Computed values

Experiment gives Li3VO4 (Pmn21) an optical gap of 3.87 eV (single crystal, UV-visible transmission edge). evGW0 gives betaII-lithium orthovanadate a calculated electronic band gap of 7.69 eV.